## ClScTe, freestanding sheet, uniaxial strain ε_yy = +3.6%, y in-plane and ⊥ shortest lattice vector
DFT (r2SCAN) results
ionization energy: 7.3 eV

## orthorhombic LaPt4Si4Y (space group Cmmm, orthorhombic), uniaxial strain ∥ [100]: +1%
DFT-PBEsol results
density of states within about 0.2 eV of the Fermi level: 0.351 states/eV per atom
energy relative to the unstrained cell: 0.259 meV/atom
uniaxial stress, positive in tension: 0.690 GPa

## Hf2ZrTaSe8, sheet, +1% uniaxial strain in its plane, at right angles to a shortest lattice vector, other dimensions held
WC results
work function: 5.1 eV

## CsCl-type CaPd
SCAN results
remark: doubtful
mean Fermi velocity: 5.035 10⁵ m/s

## hexagonal C2TaV (space group P-6, hexagonal), P = 20 GPa
DFT-PBE results
remark: doubtful: the average over energy may be far from the value at the Fermi level itself, and can even change the other way
density of states within about 0.4 eV of the Fermi level: 0.429 states/eV per atom

## cubic C4SiSn3 (space group P-43m, cubic), +1.2% equibiaxial strain in (001)
optB86b-vdW results
calculated band gap: 1.5 eV

## orthorhombic Al4Cu2NiPt (space group Pmmm, orthorhombic), -2% equibiaxial strain in (001)
DFT-PBE results
volume: 13 Å³/atom

## tetragonal As2In5P3 (space group I-4m2, tetragonal)
DFT-PBEsol results
calculated band gap: 0.2 eV
experimental value: As2In5P3 (alloy, F-43m): band gap = 0.93 eV (film, 4 K, photoluminescence)

## Cd5S4Te (space group R-3m)
LAK results
density of states within about 0.2 eV of the Fermi level: 0.102 states/eV per atom

## trigonal Al10NbW (space group P312, trigonal)
DFT-PBE results
energy of formation: -0.2 eV/atom

## trigonal AsCa2Cl (space group P3m1, trigonal)
DFT-PBEsol results
remark: doubtful
hole mass (harmonic mean over directions): 0.989 m_e

## rock-salt InN (space group Fm-3m)
DFT (r2SCAN) results
energy relative to the wurtzite structure: 168.9 meV/atom

## trigonal AsGaInN (space group P3m1, trigonal), +0.5% equibiaxial strain in (11-20)
DFT (r2SCAN) results
lattice constant a: 3.777 Å
lattice constant c: 6.211 Å
density: 5.943 g/cm³
mean distance to the nearest neighbour: 2.141 Å
shortest distance from As to its first shell of neighbours: 2.385 Å
longest distance from As to its first shell of neighbours: 2.654 Å

## C54 titanium disilicide, uniaxial strain ∥ [100]: +0.75%
DFT-PBE results
volume: 14 Å³/atom
experimental value: unstrained TiSi2 (Fddd): volume = 14.14 Å³/atom (diffraction)

## orthorhombic CdMgSc2V2 (space group Cmmm, orthorhombic)
WC results
density of states within about 0.2 eV of the Fermi level: 0.702 states/eV per atom

## cubic perovskite calcium zirconate, P = 4.5 GPa
GW (G₀W₀@PBE) results
calculated smallest direct gap: 5.470 eV

## rhombohedral MnO3Pb (space group R3c, rhombohedral)
DFT (r2SCAN) results
remark: not the ground state
net moment: 0.6 μB/atom

## rhombohedral AsBaCo2O8P (space group R3, rhombohedral), -2% equibiaxial strain in (0001)
DFT (LDA) results
calculated band gap: 0.0 eV

## rock-salt AgBr (space group Fm-3m), +1% biaxial strain in the (111) plane, other dimensions held
WC results
mean electron mass: 0.18 m_e
experimental value: unstrained AgBr (Fm-3m): electron mass = 0.289 m_e (polaron mass, low temperature, cyclotron resonance)

## CrTiCN (space group P4/mmm), -3% uniaxial strain along [100], other dimensions held
DFT-PBEsol results
remark: not the ground state
net moment: 0.5 μB/atom

## cubic silver oxide (space group Pn-3m, cubic)
hybrid DFT (HSE06) results
calculated smallest direct gap: 1.196 eV
experimental value: band gap = 1.2 eV

## rhombohedral Co4GeSi3 (space group R3, rhombohedral), ε_biax = -3% in the (10-10) plane, all other strains zero
DFT-PBEsol results
calculated band gap: 0.0 eV

## ThZn2 (space group P6/mmm), +2.4% shear strain between [1-100] and [11-20]
DFT (r2SCAN) results
mean distance to the nearest neighbour: 2.768 Å
shortest distance from Th to its first shell of neighbours: 3.162 Å
longest distance from Th to its first shell of neighbours: 3.650 Å

## hexagonal BiS4V (space group P-6m2, hexagonal)
PBE+D3(BJ) results
density of states within about 0.2 eV of the Fermi level: 0.689 states/eV per atom
spin polarisation near the Fermi level: -20.61 %
largest spin moment on one atom: 0.796 μB

## brookite (titanium dioxide)
B3LYP results
calculated band gap: 4.1 eV
experimental value: band gap = 3.3 eV (brookite)

## hexagonal palladium(II) selenide (space group P63/mmc, hexagonal), uniaxial strain ∥ [0001]: +2%
DFT-PBE results
volume: 19 Å³/atom
experimental value: unstrained PdSe (P42/mbc): volume = 19.50 Å³/atom (153 K, diffraction)

## rhombohedral zinc chloride (space group R-3m, rhombohedral)
DFT-PBE results
mean electron mass: 0.37 m_e

## ZrNbN2 (space group P4/mmm), -4.5% biaxial strain in the (001) plane, other dimensions held
revPBE results
density of states within about 0.2 eV of the Fermi level: 0.379 states/eV per atom
mean Fermi velocity: 9.163 10⁵ m/s
energy relative to the unstrained cell: 118.4 meV/atom
mean in-plane stress, positive in tension: -41.32 GPa

## rhombohedral BiClHg2 (space group R3m, rhombohedral)
SCAN results
remark: doubtful: it includes the strain energy of another functional's geometry
energy of formation: -0.2 eV/atom

## NaCl-type copper(I) chloride
PBE+D3(BJ)+U results
calculated smallest direct gap: 4.174 eV
experimental value: CuCl (F-43m): band gap = 3.4 eV (direct)

## γ-NOTa, +0.8% equibiaxial strain in (001)
DFT-PBEsol results
mean electron mass: 1.19 m_e

## cubic Ca3In (space group Fm-3m, cubic), +2% equibiaxial strain in (001)
MACE-MPA-0 (machine-learned potential) results
volume: 32 Å³/atom